DFT results

When GeSc2TiO6 (R3) (-1% biaxial strain in the (0001) plane) is calculated with LDA (remark: doubtful), the average electron effective mass is 1.56 m₀. We ran SevenNet-0 (machine-learned potential) on chromium titanium hafnium nitride (CrTiHfN3) (P3m1, #156) ((0001)-plane biaxial strain: -2%) and found that its E_strained − E_unstrained is 9.777 meV per atom and its avg. in-plane stress (+ = tension) is -7.503 GPa. We ran PET-OMat-S (machine-learned potential) on CoPtAl2 intermetallic (P4/mmm, #123) and found that its frequency of the lowest Γ-point optical mode (negative values denote imaginary frequencies) is 120.5 cm^-1. We ran PBEsol on Hf4CP4 (I4/mmm) and found that its atomic volume is 23.1 Å³ per atom. When α-PbO2-type SnO2 (Pbcn, #60) (uniaxially strained by -1.5% along [100]) is calculated with PBEsol, the calculated bandgap is 1.26 eV. As measured, SnO2 (Pbcn) has a band gap of 3.74 eV (film, optical transmission). We ran PBEsol on CdGeAs4C2 (P-6m2, #187) and found that its density of states within about 0.2 eV of the Fermi energy is 0.376 states/eV per atom. When lead calcium vanadium oxide (PbCaV2O6) (P4/mmm, #123) is calculated with PBE, the crystallographic density Dx is 6.462 g cm⁻³, the ⟨dNN⟩ is 2.069 Å, the length of lattice vector a is 3.850 Å, the cell parameter along the c axis is 7.718 Å and the average distance from the Pb site to its 12 nearest neighbors is 2.766 Å. We ran PBEsol on TiWCN (P-3m1, #164) and found that its N(EF) is 0.709 states/eV per atom. We ran PET-OMAD-S (machine-learned potential) on HgCdSeTe (P3m1, #156) (uniaxially strained by -0.5% along [0001]) (remark: without LO-TO splitting) and found that its maximum zone-center phonon frequency (no LO-TO splitting) is 161 cm^-1. When Mn3GeO4 (Cm, #8) (uniaxially strained by +2% along [010]) is calculated with rev-vdW-DF2, the net spin moment is 1.67 μ_B/atom. When Ru6Ge2Si (P-6, #174) ((0001)-plane biaxial strain: +0.5%) is calculated with r²SCAN, the calculated bandgap is 0.00 eV. We ran LDA on Sn3PO4F3 (R3, #146) (remark: doubtful) and found that its average electron effective mass is 0.95 m₀. We ran r²SCAN on Pb2TiSnO6 (Pmm2) (-0.75% biaxial strain in the (001) plane) and found that its calculated bandgap is 2.73 eV. When Hf3ZrC2N2 (I4/mmm) (-2.25% biaxial strain in the (001) plane) is calculated with SevenNet-0 (machine-learned potential), the E_strained − E_unstrained is 22.69 meV per atom and the avg. in-plane stress (+ = tension) is -13.89 GPa. When sodium platinum carbide (Na2PtC2) (P-3m1, #164) is calculated with PBE, the incompressibility is 51 GPa. We ran PBE on indium gallium oxide (InGaO3) (R32, #155) ((0001)-plane biaxial strain: -2.4%) and found that its perpendicular strain ε⊥ along the (0001) normal is 2.189 %.